Calculated properties

ScNi4Sb2 in P42/mnm, No. 136 by PBE -> largest spin moment on one atom 0.000 μB
FeCl2 in C2/m, No. 12, +1.5% uniaxial strain along [010] by WC (remark: not the ground state) -> net magnetic moment 0.00 μB/atom; vs experiment: unstrained FeCl2 (R-3m): saturation moment per atom 1.467 μB (single crystal, in a saturating field, 4.2 K, saturation magnetisation above the metamagnetic transition)
Pt2SSe3, isolated sheet, +1% biaxial strain in its plane by PBE (remark: doubtful) -> ionization energy 5.61 eV
AuBiNb2O6 in Pmm2, No. 25, -3% biaxial strain in the (100) plane by PET-MAD-S 1.6 (machine-learned potential) -> volume 13.0 Å³/atom
PdCoOSe in R3m, No. 160 by PBEsol -> bulk modulus 143 GPa
GaAl5PSb4As in Pm, No. 6 by PBE -> mean electron effective mass 0.12 m_e
WMo4C5 in Amm2, -0.8% biaxial strain in the (001) plane by MACE-MPA-0 (machine-learned potential) -> volume 10.2 Å³/atom
InAlSb2 in Cm, -1% biaxial strain in the (100) plane by r2SCAN -> calculated band gap 0.00 eV
CdZnSSe in P3m1, No. 156 by Stillinger-Weber (force field) (remark: without LO-TO splitting) -> highest zone-center phonon frequency 425 cm-1
face-centered cubic Ru by PBEsol (remark: doubtful) -> elastic constant C12 253.7 GPa
CdZnF4, isolated sheet by PBE+U -> ionization energy 9.05 eV
Ba2TiRuO6 in P4/mmm, No. 123 by PBEsol -> bulk modulus 184 GPa
CuInTe2 in P3m1 by PET-MAD-S 1.6 (machine-learned potential) -> shear modulus (Hill average) 17.14 GPa, Young's modulus (Hill average) 45.65 GPa, elastic constant C11 72.22 GPa, elastic constant C12 35.89 GPa, elastic constant C13 25.14 GPa, elastic constant C33 90.52 GPa; vs experiment: CuInTe2 (chalcopyrite, I-42d): Young's modulus 64 GPa (ultrasound)
PtAgCu3 in R3m, No. 160, +2.4% biaxial strain in the (11-20) plane by r2SCAN -> density of states within about 0.2 eV of the Fermi level 0.316 states/eV per atom
Hf4SSe5Te2 in P3m1, No. 156 by PBE -> density of states within about 0.4 eV of the Fermi level 0.156 states/eV per atom
Ni6CSn2 in P-62m, No. 189 by PBE (remark: without LO-TO splitting) -> highest zone-center phonon frequency 373 cm-1
FeRu in Pm-3m, No. 221 by AM05 -> formation energy 0.23 eV/atom
Cs2ClBr in P4/mmm, No. 123, +1.2% biaxial strain in the (001) plane by PET-OMAD-S (machine-learned potential) (remark: without LO-TO splitting) -> highest zone-center phonon frequency 116 cm-1
NaAuHg in P-6m2, No. 187 by PBE -> elastic constant C13 22.60 GPa, elastic constant C33 18.46 GPa, elastic constant C44 9.25 GPa, Poisson's ratio (Hill average) 0.354, longitudinal speed of sound in a polycrystal 2.038 km/s, transverse speed of sound in a polycrystal 0.970 km/s
Hf2NbCN2 in I4mm by r2SCAN (remark: doubtful: it includes the strain energy of another functional's geometry) -> formation energy -1.46 eV/atom
CdHgTe2 in P3m1, No. 156, -2% uniaxial strain along [11-20] by PBEsol+D3 -> energy relative to the unstrained cell 1.649 meV/atom, uniaxial stress, positive in tension -0.822 GPa
CoPtCu in P3m1, No. 156, +4.5% biaxial strain in the (0001) plane by PBE -> density of states within about 0.2 eV of the Fermi level 1.138 states/eV per atom, mean Fermi velocity 2.992 10⁵ m/s, spin polarisation near the Fermi level -65.56 %, largest spin moment on one atom 1.838 μB, energy relative to the unstrained cell 55.52 meV/atom, mean in-plane stress, positive in tension 13.07 GPa
B1 YSe by PBEsol -> elastic constant C44 14.32 GPa
B2AsSb in R3m, No. 160 by WC -> calculated band gap 0.62 eV
PdCoNi6 in R-3m, No. 166, at 5 GPa by PBEsol -> volume 10.8 Å³/atom
La3Mn5TiO14 in P321, No. 150 by PBE+U -> volume 13.8 Å³/atom
WTaS3Se in P3m1, No. 156 by PBE+D3(BJ) -> density of states within about 0.2 eV of the Fermi level 0.427 states/eV per atom
TaNbO2S2 in Cm, No. 8 by PBE+D3(BJ) -> volume 15.9 Å³/atom
KNaFeF4 in Amm2, on the lattice of KNaMnF4 by PBEsol -> net magnetic moment 0.00 μB/atom
rock-salt NbC by optB88-vdW -> density of states within about 0.2 eV of the Fermi level 0.382 states/eV per atom, mean Fermi velocity 7.784 10⁵ m/s
CaInGe in P-62m by PET-OMAD-S (machine-learned potential) -> lowest optical phonon at the zone centre (negative if imaginary) 62.68 cm⁻¹
In5P2Sb3 in R3m, No. 160, -1.5% biaxial strain in the (11-20) plane by PET-MAD-S 1.6+D3(BJ) (machine-learned potential) -> volume 30.0 Å³/atom